Calculated properties

InGaS2 (Pmn2_1, No. 31) was studied in PBEsol, where its hole eff. mass (directional harmonic avg.) equals 0.482 m_e.

Within optB88-vdW, a two-dimensional structure of GeSc2Se2Te2 (bilayer, 180° twist, Se on top of Se) (remark: doubtful) is found to have a workfunction of 5.5 eV.

Within PBE, Ti4Ag2LiCu (P4mm) (1 + 1 superlattice) is found to have a formation enthalpy of 0.0 eV/atom.

Within PBE+D3(BJ), a sheet of InGaSSe (two layers, parallel, S over Se) is found to have a computed smallest direct gap of 1.387 eV.

Within PBE+D3(BJ), a two-dimensional structure of PtSSe (bilayer, 180° twist, Se on top of Se) is found to have a cell length a of 3.628 Å, an average nearest-neighbor distance of 2.445 Å, an out-of-plane distance between the outermost atoms of 7.763 Å and a spacing d between monolayer centers in the bilayer of 5.195 Å.

Na2BiSbS3Te (Cm, No. 8) (superlattice with a 1 + 1 repeat) was studied in PBE, where its mean atomic volume equals 26 Å^3/atom.

A two-dimensional structure of MoTe2 (bilayer, 180° twist, Te on top of Te) was studied in PBE+D3(BJ), where its cell length a equals 3.498 Å, its average nearest-neighbor distance equals 2.718 Å, its out-of-plane distance between the outermost atoms equals 11.24 Å and its spacing d between monolayer centers in the bilayer equals 7.602 Å.

Within AM05, Cd2MnNiS4 (P3m1) (1 + 1 superlattice) (remark: doubtful: it includes the strain energy of another functional's geometry) is found to have a formation enthalpy of -0.3 eV/atom.

Within PBEsol, Hf3Zr3C2N2 (R3, No. 146) (superlattice with a 1 + 1 repeat) (remark: doubtful) is found to have a c-axis lattice parameter of 15.70 Å.

SnGeSi4 (Pmma, No. 51) (superlattice with a 2 + 2 repeat) was studied in PBEsol, where its bulk modulus B equals 77 GPa.

Fe2MnCoPd2Ni2 (Pmmm, No. 47) (superlattice with a 1 + 1 repeat) was studied in LDA (VWN), where its computed energy band gap equals 0.0 eV.

Within rev-vdW-DF2, Nb2S2TeSe (R3m, No. 160) (superlattice with a 1 + 1 repeat) is found to have a formation enthalpy of -0.9 eV/atom.

hexagonal Lu2O3 was studied in MACE-MPA-0 (machine-learned potential), where its mean atomic volume equals 13 Å^3/atom. In the lab, Lu2O3 (I213) shows a volume of 13.94 Å³/atom (diffraction).

CoNiGe4 (R-3m) was studied in MACE-MPA-0 (machine-learned potential), where its mean atomic volume equals 16 Å^3/atom.

Within PBEsol, BaFCl (P4/nmm) is found to have a cell length a of 4.341 Å, a c-axis lattice parameter of 7.158 Å, a density of 4.722 g/cc, an average nearest-neighbor distance of 2.803 Å and an average distance between Cl and its 9 nearest neighbours of 3.272 Å. Measurements on it find a = 4.416, c = 7.248 Å (diffraction) and a density of 4.51 g/cm³ (tetragonal, 291 K).

ScAlB2N4 (P3m1) (3 + 3 superlattice) was studied in PBE (remark: doubtful: it includes the strain energy of another functional's geometry), where its formation enthalpy equals -1.0 eV/atom.